First-principles data

tetragonal BNH2 (space group No. 96), at 0.5 GPa by r2SCAN+D4 => average electron effective mass 1.65 mₑ
hexagonal Hf6Bi2P (space group No. 189) by GGA-PBEsol => average volume per atom 20.8 Å3/atom
ordered PbSe0.5Te0.5, two-dimensional crystal by vdW-DF3-opt2 (remark: doubtful) => hole conductivity effective mass (directional harmonic mean) 0.163 mₑ
monoclinic C7H3F2Bi (space group No. 11) by HSE06+D3(BJ) => enthalpy of formation -0.06 eV atom⁻¹
hexagonal TaAg3 (space group No. 187) by r²SCAN => DOS within ~0.2 eV of E_F 0.449 states/eV per atom, mean Fermi velocity ⟨v_F⟩ 6.490 10⁵ m/s, G_H 38.24 GPa, Young's modulus E in the Hill approximation 104.3 GPa, elastic stiffness coefficient c11 201.5 GPa, elastic stiffness coefficient c12 129.7 GPa
Mn2Zn5Ga (space group Pbam) by PBEsol+DMFT => largest screened d-shell local moment in the paramagnetic phase 2.490 μ_B, largest unscreened (instantaneous) d-shell local moment 2.883 μ_B
trigonal Cs6OSe2 (space group No. 164) by DFT-LDA (remark: doubtful: it includes the strain energy of another functional's geometry) => enthalpy of formation -1.16 eV atom⁻¹
monoclinic PbZn4S2Te3 (space group No. 8) by GGA-PBEsol (remark: doubtful) => average electron effective mass 0.41 mₑ
tetragonal WPd3Cu2 (space group No. 123) by r²SCAN => calculated E_gap 0.00 eV
ZnAl2SnN4 (space group Pm) by r²SCAN => hole conductivity effective mass (directional harmonic mean) 0.605 mₑ, G_H 93.58 GPa, Young's modulus E in the Hill approximation 238.8 GPa, Hill-averaged Poisson ratio 0.276, polycrystalline longitudinal sound velocity 7.684 km s⁻¹
tetragonal Ba2Lu2O5 (space group No. 123), at 20 GPa by HSE => bulk modulus K 175 GPa
trigonal RbFeO6I (space group No. 149) by PBEsol+U+SOC => highest spin moment of any atom 3.706 μ_B, maximum magnitude of the site-projected orbital moment 0.014 μ_B
NiAs-type AlAs (space group No. 194) by r2SCAN-L => average volume per atom 18.1 Å3/atom; vs experiment: AlAs (F-43m): volume 22.67 Å³/atom (diffraction)
orthorhombic Au6ZnGa (space group No. 47) by vdW-DF3-opt2 (remark: doubtful: it includes the strain energy of another functional's geometry) => energy relative to the ordered Fmmm structure -0.033 meV per atom
hexagonal NbAu2 (space group No. 191), +1% biaxial strain in the (0001) plane by GGA-PBEsol => DOS within ~0.2 eV of E_F 0.326 states/eV per atom, energy relative to the unstrained structure 4.511 meV per atom, half-trace of the in-plane stress tensor (compression negative) 4.401 GPa
FeMoF6 (space group R-3), on the lattice of CuMoF6 by r²SCAN => total magnetic moment per atom 0.85 μ_B/atom
triclinic C26H12Se8 (space group No. 2) by r2SCAN+D3(BJ) => G_H 5.09 GPa, Young's modulus E in the Hill approximation 13.42 GPa, Hill-averaged Poisson ratio 0.319
monoclinic GeCu2O4 (space group No. 15), -0.5% biaxial strain in the (110) plane by r²SCAN => average volume per atom 10.7 Å3/atom
FePd4Ni4 (space group C2/m), -2% biaxial strain in the (100) plane by HSE => calculated E_gap 0.00 eV
IrCo3 (space group Imm2), -1.6% biaxial strain in the (001) plane by GGA-PBEsol => longest Co–neighbour distance in the first coordination sphere 2.570 angstrom, ε_zz (z normal to the (001) plane) 1.171 %
triclinic NaGaCl3Br (space group No. 1), on the lattice of AgGaCl3Br by HSE => calculated E_gap 5.59 eV
monoclinic Ag2InGaSeTe3 (space group No. 8), Cm order with 50% unlike pairs by MACE-MPA-0 (machine-learned potential) => maximum zone-centre vibrational frequency of the computational cell 230.0 cm^-1, relative energy vs. the P1 ordering with 67% heteroatomic pairs 27.18 meV per atom
monoclinic SnSiSSe3 (space group No. 11) by HSE06+D3 => average volume per atom 23.5 Å3/atom
C10H8Br2F2Sb2Ni (space group P-1) by rVV10 => enthalpy of formation -0.10 eV atom⁻¹
hexagonal Nb4AgAlC2 (space group No. 187) by r²SCAN => reflectance at 589 nm 45.13 %, RI at 589 nm 2.960, extinction coefficient at 589 nm 2.429, RI at 193 nm 2.017, extinction coefficient at 193 nm 2.136
TiTa2CrN4 (space group R3m) by r²SCAN => total magnetic moment per atom 0.26 μ_B/atom
orthorhombic Sc2S2Te (space group No. 71), +1.5% biaxial strain in the (001) plane by GW (G0W0@r2SCAN) => calculated lowest direct bandgap 2.547 eV
orthorhombic Pb2ZnTe3 (space group No. 71) by DFT-LDA (remark: doubtful: it includes the strain energy of another functional's geometry) => enthalpy of formation -0.23 eV atom⁻¹
rhombohedral Y3MoO6 (space group No. 148), +3% biaxial strain in the (10-10) plane by GGA-PBEsol (remark: doubtful: a missing or small moment may come from starting with too little spin, or none) => DOS within ~0.4 eV of E_F 0.587 states/eV per atom, energy relative to the unstrained structure 13.93 meV per atom, half-trace of the in-plane stress tensor (compression negative) 5.548 GPa
YFe4Cu3O12 (space group Im-3), spins up-up-down-down by mBEEF => highest spin moment of any atom 1.106 μ_B
Zn3SnSe4 (space group I-42m) by PET-OMat-S (machine-learned potential) (remark: without LO-TO splitting) => maximum zone-center phonon frequency (no LO-TO splitting) 199 cm^-1
orthorhombic LiAgCu4Ga2S8 (space group No. 38), +2% biaxial strain in the (010) plane by r2SCAN-L => DOS within ~0.4 eV of E_F 0.677 states/eV per atom